With DFT (r2SCAN), we obtain for InPtThLi (space group F-43m) a cell volume per atom of 20.6 Å³/atom. With DFT (r2SCAN), we obtain for BaSr4O5 (space group P-3m1) a cell volume per atom of 17.8 Å³/atom. With r²SCAN+rVV10, we obtain for VCuKRbSe4 (space group F222) a cell volume per atom of 27.7 Å³/atom. Calculations on Na2Si7As6 (space group C2/m) with r²SCAN+rVV10 yield a cell volume per atom of 23.2 Å³/atom. With hybrid DFT (HSE06), we obtain for BaTi6O12 (space group I4/m) a cell volume per atom of 12.1 Å³/atom. With DFT (r2SCAN), we obtain for TiFeP (space group Pnma) a cell volume per atom of 12.6 Å³/atom. Calculations on PtRh3CsGe3 (space group Cmmm) with DFT (r2SCAN) yield a cell volume per atom of 21.4 Å³/atom. Calculations on GeNbSe (space group C2/m) with r²SCAN+rVV10 yield a cell volume per atom of 18.4 Å³/atom. With DFT (r2SCAN), we obtain for Ni2RaB2 (space group Cmcm) a cell volume per atom of 16.8 Å³/atom. Calculations on WRuSn6Bi4Y4O28 (space group P1) with r²SCANh yield a cell volume per atom of 13.1 Å³/atom. With DFT (r2SCAN), we obtain for CuNdS2 (space group P21/c) a cell volume per atom of 19.9 Å³/atom. As measured, it has a volume of 19.83 Å³/atom (diffraction). Calculations on GeNb3N4 (space group R-3m) with DFT (r2SCAN) yield a cell volume per atom of 11.5 Å³/atom. Calculations on CaSn3O7 (space group Cc) with HSEsol yield a cell volume per atom of 11.9 Å³/atom. With DFT (r2SCAN), we obtain for La4Ru (space group I41/amd) a cell volume per atom of 34.6 Å³/atom. With DFT (r2SCAN), we obtain for ThPd3 (space group R-3m) a cell volume per atom of 18.5 Å³/atom. With DFT (r2SCAN), we obtain for Pt5Ni21Hf5Te10 (space group I4) a cell volume per atom of 17.2 Å³/atom. Calculations on Pd2Ni7B8 (space group C2/m) with DFT (r2SCAN) yield a cell volume per atom of 8.6 Å³/atom. With r²SCAN+rVV10, we obtain for Be2MgTe2Se (space group P3m1) a cell volume per atom of 23.6 Å³/atom. With r²SCAN+U, we obtain for TiHf2O6 (space group P21/c) a cell volume per atom of 11.5 Å³/atom. With DFT (r2SCAN), we obtain for VLaSr2O3N2 (space group P21/c) a cell volume per atom of 15.0 Å³/atom. With DFT (r2SCAN), we obtain for Ba5Nb2O10 (space group Cmc21) a cell volume per atom of 17.1 Å³/atom. Calculations on IrPd14Ge5Te6 (space group Cm) with DFT (r2SCAN) yield a cell volume per atom of 19.4 Å³/atom. Calculations on Ti27S52 (space group C2) with r²SCAN+rVV10 yield a cell volume per atom of 19.8 Å³/atom. With DFT (r2SCAN), we obtain for TcReO6 (space group Fm-3m) a cell volume per atom of 13.1 Å³/atom. Calculations on Bi23CmSe30S6 (space group Cm) with r²SCAN+rVV10 yield a cell volume per atom of 29.8 Å³/atom. Calculations on Bi5SbO20N4 (space group P2) with optB86b-vdW yield a cell volume per atom of 12.9 Å³/atom. With r²SCAN+U, we obtain for Mg3NiO8 (space group R-3) a cell volume per atom of 9.3 Å³/atom. With DFT (r2SCAN), we obtain for CuTi24Hf8C20S16 (space group P-3m1) a cell volume per atom of 13.1 Å³/atom. With DFT (r2SCAN), we obtain for Na4LiCu5O6F2 (space group P21/m) a cell volume per atom of 11.9 Å³/atom. With r²SCAN+rVV10, we obtain for Zn2ScTe4 (space group P-3m1) a cell volume per atom of 29.4 Å³/atom. With DFT (r2SCAN), we obtain for LuCuSe2 (space group Pnma) a cell volume per atom of 22.5 Å³/atom. With DFT (r2SCAN), we obtain for PtCaGe2Te6 (space group R-3m) a cell volume per atom of 28.0 Å³/atom.